Crystal & Space group & Case & Theory & Result & measured \\
\hline
In2Al3As3P2 & R3m & at 4.5 GPa & GGA-PBEsol & theoretical band gap 1.28 eV & - \\
orthorhombic Ga3 In1 N4 & Amm2 & +1% biaxial strain in the (001) plane & DD-r2SCANH & theoretical smallest direct gap 2.005 eV & In0.25Ga0.75N (alloy, wurtzite, P63mc): band gap 2.71 eV (film, spectroscopic ellipsometry) \\
rhombohedral As1 Cd1 N1 Th1 & R$\bar{3}$m & +0.75% uniaxial strain along [11-20] & GGA-PBEsol & volume 20.3 Å³/atom & - \\
cubic Li3 Se4 Ta1 & P$\bar{4}$3m & on the lattice of Li3TaS4 & GGA-PBEsol & theoretical smallest direct gap 2.838 eV & - \\